Q: What does PET-OMAD-S (machine-learned potential) give for Br<sub>4</sub>Na<sub>3</sub>Rb (Pm-3m)?
A: The transverse speed of sound in a polycrystal is 1.753 km/s and the elastic Debye temperature is 185.4 K.

Task: estimate the PET-OMAD-S (machine-learned potential) result for L10 AuPd (P4/mmm).
Answer: transverse speed of sound in a polycrystal 1.508 km/s and elastic Debye temperature 203.1 K

Task: estimate the PET-OMAD-S (machine-learned potential) result for As<sub>4</sub>LaSc<sub>3</sub> (Pm-3m).
Answer: transverse speed of sound in a polycrystal 2.566 km/s and elastic Debye temperature 301.5 K

Measurements on Na (P63/mmc) find a Debye temperature of 159 K (hcp, calorimetric). Measurements on Na (Im-3m) find a transverse speed of sound of 1.7 km/s (293 K).
Q: What does DFT-PBEsol give for sodium (Na) (P6<sub>3</sub>/mmc)?
A: The transverse speed of sound in a polycrystal is 1.664 km/s and the elastic Debye temperature is 169.3 K.

Task: estimate the PET-OMAD-S (machine-learned potential) result for ClH<sub>3</sub>Na<sub>4</sub> (Pm-3m).
Answer: transverse speed of sound in a polycrystal 3.249 km/s and elastic Debye temperature 413.1 K

Task: estimate the DFT (LDA) result for Li<sub>4</sub>N<sub>3</sub>PZn<sub>4</sub> (P-43m).
Answer: transverse speed of sound in a polycrystal 3.802 km/s and elastic Debye temperature 573.2 K

Task: estimate the DFT-PBEsol result for GaInN<sub>2</sub> (R-3m) (ε_[0001] = +2%, uniaxial).
Answer: transverse speed of sound in a polycrystal 3.361 km/s and elastic Debye temperature 501.2 K

Q: What does DFT-PBEsol give for Rb<sub>6</sub>SeTe<sub>2</sub> (Immm)?
A: The transverse speed of sound in a polycrystal is 1.348 km/s and the elastic Debye temperature is 124.1 K.

As measured, unstrained ZnO (wurtzite, P63mc) has a transverse speed of sound of 2945 m/s and a Debye temperature of 416 K (calorimetric, low-temperature limit).
Task: estimate the DFT-PBEsol result for ZnO (F-43m) (+2.25% biaxial strain in the (001) plane).
Answer: transverse speed of sound in a polycrystal 2.625 km/s and elastic Debye temperature 386.4 K

Task: estimate the PET-OMAD-S (machine-learned potential) result for B<sub>6</sub>VZr<sub>2</sub> (R-3m).
Answer: transverse speed of sound in a polycrystal 5.902 km/s and elastic Debye temperature 918.2 K

Q: What does DFT-PBEsol give for L12 Au<sub>3</sub>Pd (Pm-3m)?
A: The transverse speed of sound in a polycrystal is 1.272 km/s and the elastic Debye temperature is 169.5 K.

Q: What does DFT-PBEsol give for ScAlN2 (P4/mmm)?
A: The transverse speed of sound in a polycrystal is 6.525 km/s and the elastic Debye temperature is 996.9 K.

Q: What does PET-OMAD-S (machine-learned potential) give for Li7Zn (P-6m2)?
A: The transverse speed of sound in a polycrystal is 2.723 km/s and the elastic Debye temperature is 346.3 K.

Task: estimate the DFT-PBEsol result for BeSeTeZn (R3m) (ε_[0001] = +3%, uniaxial).
Answer: transverse speed of sound in a polycrystal 2.568 km/s and elastic Debye temperature 300.7 K

Q: What does PET-OMAD-S (machine-learned potential) give for ZrSc3N4 (Pm-3m)?
A: The transverse speed of sound in a polycrystal is 5.769 km/s and the elastic Debye temperature is 843.5 K.

Q: What does PET-OMAD-S (machine-learned potential) give for Cd4Te3Se (P-43m)?
A: The transverse speed of sound in a polycrystal is 1.508 km/s and the elastic Debye temperature is 158.1 K.

Q: What does PET-OMAD-S (machine-learned potential) give for Mg6Sb3As (Cm)?
A: The transverse speed of sound in a polycrystal is 2.002 km/s and the elastic Debye temperature is 230.3 K.

Task: estimate the PET-OMAD-S (machine-learned potential) result for Mg<sub>3</sub>O<sub>4</sub>Zn (Pm-3m).
Answer: transverse speed of sound in a polycrystal 5.059 km/s and elastic Debye temperature 788.6 K

Q: What does PET-OMAD-S (machine-learned potential) give for CsRb3H4 (Pm-3m)?
A: The transverse speed of sound in a polycrystal is 1.645 km/s and the elastic Debye temperature is 178.1 K.

Q: What does PET-OMAD-S (machine-learned potential) give for SeTe<sub>3</sub>Zn<sub>4</sub> (P-43m)?
A: The transverse speed of sound in a polycrystal is 2.053 km/s and the elastic Debye temperature is 228.8 K.

Task: estimate the DFT-PBE result for TiSiO4 (Cmmm).
Answer: transverse speed of sound in a polycrystal 5.902 km/s and elastic Debye temperature 924.9 K

Experiment gives LiI (Fm-3m) a Debye temperature of 200.5 K (calorimetric, low-temperature heat capacity). Experiment gives LiI (NaCl structure, Fm-3m) a transverse speed of sound of 1.609 km/s (polycrystal, derived from elastic constants and density, VRH average).
Task: estimate the DFT (LDA) result for LiI (P63mc).
Answer: transverse speed of sound in a polycrystal 1.151 km/s and elastic Debye temperature 124.6 K

Task: estimate the DFT-PBEsol result for Br<sub>4</sub>Cs<sub>3</sub>Rb (Pm-3m).
Answer: transverse speed of sound in a polycrystal 1.262 km/s and elastic Debye temperature 117.9 K

Q: What does DFT-PBEsol give for AlCu<sub>3</sub>O<sub>6</sub>Rh<sub>2</sub> (C2/m)?
A: The transverse speed of sound in a polycrystal is 2.898 km/s and the elastic Debye temperature is 437.1 K.

Task: estimate the DFT-PBE result for Li4HCl3 (Pm-3m).
Answer: transverse speed of sound in a polycrystal 3.503 km/s and elastic Debye temperature 461.3 K

Q: What does DFT-PBEsol give for InN<sub>2</sub>Sc (P3m1) (biaxially strained by +2.4% in the (0001) plane)?
A: The transverse speed of sound in a polycrystal is 2.603 km/s and the elastic Debye temperature is 354.7 K.

Q: What does PET-OMAD-S (machine-learned potential) give for Zr3TiNi4Sn4 (P-43m)?
A: The transverse speed of sound in a polycrystal is 2.981 km/s and the elastic Debye temperature is 375.1 K.

Task: estimate the DFT-PBEsol result for AlBN<sub>2</sub> (P-4m2) (biaxially strained by +1.5% in the (001) plane).
Answer: transverse speed of sound in a polycrystal 7.253 km/s and elastic Debye temperature 1183 K

As measured, unstrained GeO2 (rutile, P42/mnm) has a transverse speed of sound of 4.9 km/s (298 K) and a Debye temperature of 773.3 K (293 K, from elastic constants, Hill average of single-crystal elastic constants, ultrasonic pulse).
Q: What does DFT-PBEsol give for rutile germania (P4<sub>2</sub>/mnm) (biaxially strained by -1.5% in the (001) plane)?
A: The transverse speed of sound in a polycrystal is 4.664 km/s and the elastic Debye temperature is 736.7 K.

Q: What does PET-OMAD-S (machine-learned potential) give for Cd<sub>4</sub>S<sub>3</sub>Te (Cm)?
A: The transverse speed of sound in a polycrystal is 1.727 km/s and the elastic Debye temperature is 193.4 K.

When BP (F-43m) is measured, the Debye temperature is 985 K.
Q: What does DFT-PBEsol give for wurtzite boron phosphide?
A: The transverse speed of sound in a polycrystal is 7.390 km/s and the elastic Debye temperature is 1067 K.

As measured, Pb0.50Sn0.50Te (alloy, NaCl type, Fm-3m) has a Debye temperature of 181.7 K (6.8e+19 carriers per cm³, from elastic constants).
Task: estimate the DFT-PBEsol result for SnPbTe2 (P4/mmm).
Answer: transverse speed of sound in a polycrystal 1.973 km/s and elastic Debye temperature 205.0 K